Calculated properties

[PET-OMAD-S (machine-learned potential)] γ-CuI, -0.75% biaxial strain in the (111) plane: V/N = 26.2 Å³/atom; vs experiment: unstrained CuI (F-43m): volume = 29.08 Å³/atom (diffraction)
[LDA+SOC] TaMoS₂Se₂ (space group P3m1), at 6 GPa: electronic density of states near the Fermi level (within about 0.2 eV) = 0.429 states/eV per atom
[SCAN] Tl (space group P63/mmc): electronic density of states near the Fermi level (within about 0.2 eV) = 0.404 states/eV per atom
[MACE-MPA-0 (machine-learned potential)] Pd₂NiPtGe₄ (space group Pm): ΔEf = -0.42 eV atom⁻¹
[PBE+D3(BJ)] rhombohedral BiI₃ (space group R3̄) (remark: without LO-TO splitting): ω_max(Γ) = 137 cm^-1
[rigid-ion Morse (force field)] MgNiCr₄O₈ (space group F4̄3m), +3.6% biaxial strain in the (111) plane, other dimensions held: E(ε) − E(0) = 34.09 meV per atom, ⟨σ∥⟩ (tension positive) = 13.25 GPa
[PBE] Ni₉Al₃C (space group P4/mmm): electronic density of states near the Fermi level (within about 0.4 eV) = 0.640 states/eV per atom
[PBEsol] LaB₂ (space group P6/mmm), +3% biaxial strain in the (11-20) plane: electronic density of states near the Fermi level (within about 0.2 eV) = 0.534 states/eV per atom, average Fermi velocity = 5.644 10⁵ m/s, ⟨σ∥⟩ (tension positive) = 4.146 GPa
[PBEsol] HfMoZrWO₈ (space group P2): electronic density of states near the Fermi level (within about 0.4 eV) = 0.343 states/eV per atom, spin polarization near EF = 36.17 %, largest on-site spin moment = 2.103 μ_B
[PBEsol] SmRuSi (space group P4/nmm): unit-cell edge length a = 4.204 Å, cell length c = 6.677 Å, crystallographic density Dx = 7.868 g/cm³, average distance from each atom to its closest neighbor = 2.616 Å, minimum distance from Ru to its nearest neighbors = 2.398 Å, largest Ru–ligand distance in the first coordination shell = 2.398 Å; vs experiment: a = 4.183, c = 6.686 Å (diffraction)
[PBEsol] CdMnSe₂ (space group R3̄m), -1.2% biaxial strain in the (0001) plane: net spin moment = 0.00 μB per atom
[PBEsol] BaRu₃O₆ (space group R3m) (remark: doubtful: the cell's symmetry or starting geometry may have kept it from a lower structure): V/N = 17.1 Å³/atom
[PET-OMAD-S (machine-learned potential)] LiCl (space group Pm-3m): energy difference ΔE vs. the rock salt (B1) structure = 275.1 meV per atom
[PBE+U] Ba₂CoGaF₉ (space group P2₁): ΔEf = -3.42 eV atom⁻¹
[PBEsol] Pb₂HfGeSi₂N₈ (space group Cm): V/N = 11.8 Å³/atom
[rev-vdW-DF2] VReSe₄ (space group P3̄m1), at 0.5 GPa: theoretical E_gap = 0.00 eV
[PET-OMat-S (machine-learned potential)] ZrMoCN (space group R3m): V/N = 11.3 Å³/atom
[HSE06@PBE] double perovskite Na₂LiAlH₆, +2% uniaxial strain along [110]: theoretical direct band gap = 3.838 eV
[PBEsol] YBO₃ (space group Pm3̄m): crystallographic density Dx = 6.001 g/cm³, average distance from each atom to its closest neighbor = 1.865 Å, unit-cell edge length a = 3.445 Å, average of the 6 shortest interatomic distances from the B site = 1.722 Å
[SevenNet-l3i5 (machine-learned potential)] VC (space group Fm3̄m), on the lattice of TaC: longitudinal wave velocity of the polycrystalline aggregate = 6.556 km s⁻¹, aggregate shear-wave velocity VS = 4.309 km s⁻¹, Debye temperature (elastic) = 627.0 K
[r²SCAN] Ga₂AlAsSb₂ (space group P3m1): reciprocal of the direction-averaged inverse hole effective mass = 0.122 m_0
[PBE] TaW₂ (space group I4/mmm): ΔEf = -0.11 eV atom⁻¹
[PBEsol] calcite-type ScBO₃, +2.4% shear strain between [0001] and [1-100] (remark: doubtful: differences from other cells or methods may come from unequal k-meshes, smearings or other settings): lowest optical phonon frequency at Γ (imaginary shown as negative) = 169.7 cm^-1
[PBEsol] GaYO₃ (space group P3m1): lowest optical phonon frequency at Γ (imaginary shown as negative) = 101.6 cm^-1, mean clamped-ion dielectric constant = 4.871, mean long-wavelength refractive index = 2.207
[PBE] 1T-RhTe₂ (space group P3̄m1), +2.4% biaxial strain in the (0001) plane, other dimensions held (remark: without LO-TO splitting): ω_max(Γ) = 173 cm^-1
[PW91] Si₄GeC₃ (space group P4̄3m), +2% uniaxial strain along [111], other dimensions held: E(ε) − E(0) = 5.199 meV per atom, uniaxial stress (tension positive) = 6.261 GPa
[PBEsol] NbP (space group I4₁md), -0.5% biaxial strain in the (001) plane: strain along the (001) plane normal = 0.630 %
[AM05] InGaZnO4 (space group R3m), +1% uniaxial strain along [11-20]: E(ε) − E(0) = 0.556 meV per atom, uniaxial stress (tension positive) = 1.482 GPa
[HSE06@PBE] SrCaZr₂O₆ (space group P4/mmm): theoretical direct band gap = 5.611 eV
[r²SCAN] rock-salt ZrN, -1.5% biaxial strain in the (001) plane: V/N = 11.8 Å³/atom; vs experiment: unstrained ZrN (Fm-3m): volume = 11.99 Å³/atom (diffraction)
[GW (G0W0@PBE)] Be₂C (space group Fm3̄m), +3% uniaxial strain along [110], other dimensions held: theoretical direct band gap = 4.899 eV
[MACE-MPA-0 (machine-learned potential)] Mn₃SnC (space group R3̄m) (remark: doubtful): bulk modulus K = 97 GPa